Rb2Ti(IO3)6 (R-3): calculated and measured properties

Volume
- calculated, DFT-r2SCAN: 16.15 Å³/atom
- experiment: 15.81 Å³/atom (296 K, diffraction)